| Crystal | Symmetry | Case | Method | Cell volume per atom [Å3/atom] | lab value |
|---|---|---|---|---|---|
| 4H-silicon carbide | - | at 3 gigapascals | DFT (PBEsol) | 10.2 | SiC (R3m) at ambient pressure: volume = 10.35 Å³/atom (diffraction) |
| WMo | Cmmm, no. 65 | +3% (010) biaxial strain | DFT (LDA) | 15.9 | - |
| NbWMo2Se8 | Pmm2, no. 25 | - | PBE+D3(BJ) | 20.0 | - |
| Mn3FeNi12 | P4/mmm | - | SevenNet-l3i5 (machine-learned potential) | 11.2 | - |
| BaPbTi2O6 | Amm2 | -0.8% uniaxial strain along [001] | DFT (PBEsol) | 12.5 | - |
| silver | - | - | WC | 16.8 | volume = 16.87 Å³/atom (diffraction) |
| δ2-molybdenum mononitride | - | uniaxial strain ∥ [1-100]: +1.5% | PET-MAD-S 1.6 (machine-learned potential) | 10.1 | unstrained MoN (P63mc): volume = 10.01 Å³/atom (diffraction) |
| PbSnSb2 | R3m, no. 160 | at 1 gigapascals | vdW-DF-C09 | 38.5 | - |
| Ta2W2Mo | Fmm2 | -1.6% uniaxial strain along [001] | rev-vdW-DF2 | 16.5 | - |
| Sr2MgWS6 | I4/m, no. 87 | - | DFT (PBEsol) | 21.4 | - |
| Zn2Ga3AlO8 | R-3m, no. 166 | +1.5% (0001) biaxial strain | PET-OMat-S+D3(BJ) (machine-learned potential) | 10.6 | - |
| indium phosphide | - | - | DFT (PBEsol) | 25.4 | volume = 25.03 Å³/atom (diffraction) |
| Sn3Hf3P5N3 | P-6, no. 174 | - | DFT (PBEsol) | 22.8 | - |
| RhHgPb4 | I422 | - | DFT (PBE) | 26.1 | - |
| B2 AlRh | Pm-3m, no. 221 | - | DFT (PBEsol) | 13.3 | - |
| Bi2RuFeO6 | R3, no. 146 | -2.4% (0001) biaxial strain | DFT (PBEsol) | 12.1 | - |